Simulation summary

[r2SCAN] rhombohedral Al5BO5(0001) slab in R3 (remark: may be polar): surface formation energy = 1.5 J/m²
[r2SCAN+rVV10] HgSbP in P3m1: formation energy = 0.1 eV/atom
[r2SCAN+U+rVV10] trigonal VWCl6 in P-31m: maximum atomic magnetic moment μ_max = 1.91 μ_B, saturation magnetic polarisation Js = 0.00 T, energy of the lowest non-ferromagnetic order relative to the ferromagnetic state = -9 meV per magnetic atom
[r2SCAN] orthorhombic HoGaO3(100) slab in Pnma (remark: 4f levels left out): valence band maximum below the vacuum level = 6.5 eV
[r2SCAN] Cs5KTi2O7 in Pc: bulk modulus B0 = 33 GPa
[r2SCAN] K2Cd2(SO4)3 in P213, (110) surface: surface formation energy = 0.5 J/m²
[r2SCAN+rVV10] rhombohedral CrC2O4F6 in R-3m: ρ_calc = 2.15 g/cm³, formation energy with respect to competing phases = 176 meV/atom, E_coh = 4.51 eV/atom
[Boltzmann equation in r2SCAN] hexagonal Li2CuSb in P6_3/mmc: off-diagonal fraction κOD/κL at 300 K (BTE, r2SCAN) = 2.52 %, mode-averaged phonon linewidth normalized by frequency at 300 K with the r2SCAN meta-GGA = 3.5 %
[r2SCAN] Sn2SbSe in R-3m: average volume per atom = 28 Å³ per atom
[r2SCAN] hexagonal Y2ScCu15 in P6/mmm: calculated energy band gap = 0.0 eV
[r2SCAN] trigonal ScAsS in P3m1, spin-orbit: if heavy: logarithmic average phonon frequency ω_log = 18.9 meV, r2SCAN London penetration depth λL in the clean limit, including any SOC correction = 104 nm, ξ_clean (r²SCAN, incl. spin-orbit coupling correction, if any) = 420 nm, relative spread of the superconducting gap over the Fermi surface (r2SCAN, with any SOC correction) = 114 %, λep⟨(ħω)²⟩ in r²SCAN, including any correction for spin–orbit coupling = 236 meV²
[r2SCAN] Y2CF2 in P63mc: average volume per atom = 15 Å³ per atom
[r2SCAN] triclinic Cs2TlGe3F9 in P1: hydrostatic piezoelectric coefficient dh = 9.5 pC/N, highest piezoelectric charge constant in shear = 19.3 pC/N, max. thickness-shear k² = 2.5 %
[r2SCAN+U] monoclinic Cu2Sc2Ge4O13 in P2_1/m: average volume per atom = 13 Å³ per atom [expt.: volume = 12.42 Å³/atom (diffraction)]
[AMSET (on r2SCAN's bands)] orthorhombic PbSn5O12 in Cmmm, wavelength: 380, thickness: 2000, diameter: 50, bias: 3, gap: HSE06, bands: semilocal: electron drift mobility in the photodiode = 295.3 cm² V⁻¹ s⁻¹, μp in the photodiode = 12.7 cm² V⁻¹ s⁻¹
[phonons at Γ and the response to a field (r2SCAN+rVV10)] orthorhombic ordered Bi2Se1.5S1.5 in Pmc2_1: εs (AMSET input) = 72.7, effective polar-mode energy Epo = 21 meV
[Meep, on PBEsol] hexagonal Mo3O3N in P6_3/m, gap: HSE06, wavelength: 193, period: 100, width: 30, height: 150: wire-grid extinction ratio (ER) at λ = 193 nm = 35.5 dB, wire grid polarizer transmission (193 nm) = 26 %
[phonons alone in r2SCAN, at 300 K] rhombohedral Y2Zn17 in R-3m: electron MFP at 300 K from r²SCAN = 12.4 nm
[r2SCAN+U] monoclinic Cu2Pa4O11 in C2/c: bulk modulus B0 = 138 GPa
[r2SCAN+rVV10] MgSc2S3 in Immm, (103) surface: surface formation energy = 0.7 J/m²
[perturbation theory (r2SCAN)] hexagonal BeTe in P6_3mc: ε_inf specified in the AMSET settings = 6.9
[r2SCAN] triclinic Al6TeO12(102) slab in P-1: surface formation energy = 1.3 J/m²
[Boltzmann equation in the hybrid HSE06, with Nd's mass set to 247] rhombohedral Nd4Ti3O12 in R-3, temperature: 300, mass of: Nd, mass: 247.0: κC/(κP + κC) at T = 300 K (phonon BTE, HSE06, mass substitution on one element) = 35.06 %, HSE06-BTE ratio of four-phonon to total scattering for heat-conducting modes at T = 300 K, with the mass of one atomic species altered = 24.9 %, κL-weighted median phonon MFP at 300 K (HSE06 BTE, one element's atomic mass modified) = 5.7 nm, lattice thermal conductivity along the a axis at 300 K from the Boltzmann transport equation using HSE06, with the mass of one element altered = 1.92 W m⁻¹ K⁻¹, HSE06 phonon thermal conductivity in the b direction at 300 K from Boltzmann transport theory with one element's mass artificially altered = 1.92 W m⁻¹ K⁻¹, c-axis lattice thermal conductivity κl at T = 300 K from Boltzmann transport with the HSE06 hybrid functional and a modified mass for one element = 1.77 W m⁻¹ K⁻¹
[Boltzmann equation in r2SCAN+U] Mg3VO4 in Pm-3m, temperature: 300, grain: 20 (remark: without scattering by spins): Tr(κph)/3 at 300 K from the phonon Boltzmann equation at the r2SCAN+U level = 44.81 W m⁻¹ K⁻¹, minimum over directions of the lattice thermal conductivity κl at 300 K from Boltzmann transport using r2SCAN with a Hubbard U correction = 44.81 W m⁻¹ K⁻¹, κ_lat anisotropy ratio (max/min) at 300 K from BTE calculations using r2SCAN with a Hubbard U correction = 1.00, mean phonon thermal conductivity κph at 300 K and 20 nm grain size calculated using r2SCAN with a Hubbard U correction = 12.8 W m⁻¹ K⁻¹
[HSE06] orthorhombic TaON in Pbca: calculated energy band gap = 3.4 eV [expt.: TaON (P21/c): band gap = 2.4 eV (powder, metal-loaded photocatalyst)]
[r2SCAN+U] tetragonal WO3 in P4/ncc: average volume per atom = 14 Å³ per atom [expt.: volume = 13.74 Å³/atom (diffraction)]
[r2SCAN] orthorhombic ordered NiSb0.5As0.5 in Pmmn: bulk modulus B0 = 134 GPa
[r2SCAN] rhombohedral ScHf2TaC4 in R-3m: total magnetic moment per atom = 0.0 μ_B/atom
[HSE06] orthorhombic Ba2CuO3 in Immm: Λ50 at 300 K (phonon BTE, HSE06) = 22.6 nm, fractional four-phonon scattering rate Γ4/Γ_tot of heat-carrying phonons at 300 K from the HSE06 Boltzmann transport equation (BTE) = 5.9 %, bulk-normalised phonon thermal conductivity κph/κph,bulk at grain size d = 50 nm and T = 300 K (HSE06) = 62 %
[r2SCAN] rhombohedral SrGa2P2 in R-3m: ρ_calc = 4.29 g/cm³, formation energy with respect to competing phases = 12 meV/atom, E_coh = 3.64 eV/atom
[r2SCAN+U] triclinic AlCr12Rh7O48 in P1: formation energy = -1.5 eV/atom
[HSE06+D3] trigonal Na2SO3 in P-3: formation energy = -1.8 eV/atom [expt.: formation enthalpy = -1091 kJ/mol (298 K)]